Computed values

| compound | symmetry | lab value | method | bulk modulus [GPa] |
|---|---|---|---|---|
| PrTl | Pm-3m, No. 221 | - | DFT (r2SCAN) | 56 |
| Mn2Ni3Ge | R-3m, No. 166 | - | DFT (r2SCAN) | 155 |
| ordered Sr0.2Ca0.8Pd | P4/mmm, No. 123 | - | DFT (r2SCAN) | 58 |
| monoclinic 1T'-tungsten ditelluride | - | - | r²SCAN+rVV10 | 42 |
| BaMg(CO3)2 | R-3m | BaMg(CO3)2 (R-3c): bulk modulus = 66.2 GPa (single crystal, single-crystal X-ray diffraction in a diamond-anvil cell) | DFT (r2SCAN) | 81 |
| LaMg4Ni2 | P42/mnm, No. 136 | - | DFT (r2SCAN) | 56 |
| La2MgAl | Fm-3m, No. 225 | - | DFT (r2SCAN) | 42 |
| C12H8O4 | P-1 | - | r²SCAN+rVV10 | 26 |
| Ag6AuSn | P-6m2, No. 187 | - | DFT (r2SCAN) | 101 |
| ZnMn3O10 | P-1, No. 2 | - | r²SCAN+U+rVV10 | 44 |
| SrY2Mg3 | P4/mmm, No. 123 | - | DFT (r2SCAN) | 34 |
| Hf2AgZn2 | P4/mbm, No. 127 | - | DFT (r2SCAN) | 126 |
| CrRh9Pt2 | P4/mmm | - | DFT (r2SCAN) | 262 |
| CrNi2Pt | P4/mmm, No. 123 | - | DFT (r2SCAN) | 200 |
| Bi25GaO39 | P1, No. 1 | - | DFT (r2SCAN) | 49 |
| La5Ag4Zn | P4/mmm | - | DFT (r2SCAN) | 54 |
| SrRh2Ga9 | P6/mmm, No. 191 | - | DFT (r2SCAN) | 84 |
| SiSeS | P21/c, No. 14 | - | r²SCAN+rVV10 | 17 |
| AgTi4(PO4)6 | P-1, No. 2 | - | DFT (r2SCAN) | 70 |
| Hf3IrCu2 | P-3m1 | - | DFT (r2SCAN) | 159 |
| TiV2Mo2 | Cmcm | - | DFT (r2SCAN) | 196 |
| Zr6SnSb2 | P-62m, No. 189 | - | DFT (r2SCAN) | 116 |
| barium aluminosilicate | P-3, No. 147 | - | DFT (r2SCAN) | 89 |
| alpha-NaFeO2 | R-3m | - | r²SCAN+U | 128 |